We ran rSCAN on CoTi in Pm-3m (remark: not the ground state) and found that its average DOS within approximately ±0.2 eV of the Fermi level is 0.622 states/eV per atom, its average Fermi velocity is 4.298 10⁵ m/s, its near-E_F spin polarization is 64.62 % and its maximum spin magnetic moment on a single atom is 1.236 μ_B.
When Al2TaTi in I4/mmm is calculated with DFT-PBEsol, the lowest optical-branch frequency at the BZ center (negative for an imaginary mode) is 134.7 cm⁻¹.
We ran revPBE+D3(BJ) on ordered In0.5Al0.5Sb in P-4m2 (using the GaAlSb2 cell parameters) and found that its theoretical bandgap energy is 0.8 eV.
When Ge2PbV in P-4m2 (using the PbSiGe2 cell parameters) is calculated with optB86b-vdW, the average DOS within approximately ±0.2 eV of the Fermi level is 0.793 states/eV per atom, the average Fermi velocity is 2.958 10⁵ m/s, the near-E_F spin polarization is 39.12 % and the maximum spin magnetic moment on a single atom is 0.645 μ_B.
We ran DFT-r2SCAN on AlB2-type MgB2 in P6/mmm and found that its volume per atom is 10 A^3/atom. Experiment gives MgB2 (P6/mmm) a volume of 9.68 Å³/atom (diffraction).
When N3Nb2Zr in Immm (+1% isotropic strain within the (001) plane) is calculated with DFT-r2SCAN, the maximum first-shell Zr–neighbour separation r_max is 2.242 Å and the ε_⊥ (normal to the (001) plane) is -0.948 %.
We ran DFT (LDA) on BiSbSe3 in Immm and found that its volume per atom is 26 A^3/atom.
When ordered TiGa0.5Al0.5 in P4/mmm is calculated with MACE-MPA-0 (machine-learned potential), the polycrystalline shear modulus in the Voigt-Reuss-Hill approximation is 71.10 GPa, the VRH-averaged elastic modulus E is 179.4 GPa, the C11 is 220.7 GPa, the C12 is 50.95 GPa, the C13 is 101.6 GPa and the C33 is 179.9 GPa.
We ran PET-OMAD-S (machine-learned potential) on SnGeSiN4 in Pm (-2% biaxial strain in the (001) plane) and found that its volume per atom is 13 A^3/atom.
When ordered Hf0.5Zr0.5O2 in P2_1/m is calculated with DFT-PBEsol, the mass density is 4.451 g/cm3, the mean nearest-neighbour (NN) spacing is 1.983 Å, the a-axis lattice constant is 6.457 Å, the b lattice parameter is 3.992 Å, the c-axis lattice parameter is 9.661 Å and the interaxial angle β in the conventional cell is 90.01 degrees.
When AlInO6Zn3 in R3m (-1% isotropic strain within the (0001) plane) is calculated with HSEsol, the theoretical bandgap energy is 3.0 eV.
When a sheet of SSnTe (both in-plane lattice constants changed by -0.5%) is calculated with DFT-PBE (remark: doubtful), the average DOS within approximately ±0.2 eV of the Fermi level is 0.251 states/eV per atom.
When O6RuSnSr2 in I4/m is calculated with DFT-PBE, the volume per atom is 13 A^3/atom.
We ran DFT-PBEsol on B4FeMnMo4 in P4/m (+1% isotropic strain within the (001) plane) and found that its average DOS within approximately ±0.2 eV of the Fermi level is 0.482 states/eV per atom, its near-E_F spin polarization is -16.22 %, its maximum spin magnetic moment on a single atom is 1.865 μ_B, its elastic strain energy is 3.183 meV/atom and its avg. in-plane stress (+ = tension) is 5.002 GPa.
We ran PBE+D3(BJ) on WVS4 in P-3m1 and found that its magnetic moment is 0.1 μB/atom.
We ran DFT-PBEsol on CFeO2Sr in P4/mmm (uniaxial strain ε = -0.75% along [001]) and found that its average DOS within approximately ±0.2 eV of the Fermi level is 0.339 states/eV per atom, its near-E_F spin polarization is -2.72 % and its maximum spin magnetic moment on a single atom is 2.029 μ_B.